Simulation summary

| crystal | space group | measured | functional | V/N [Å³ per atom] |
|---|---|---|---|---|
| cubic HfO2 | Fm-3m, No. 225 | volume = 11.15 Å³/atom (diffraction) | DFT-r2SCAN | 10.8 |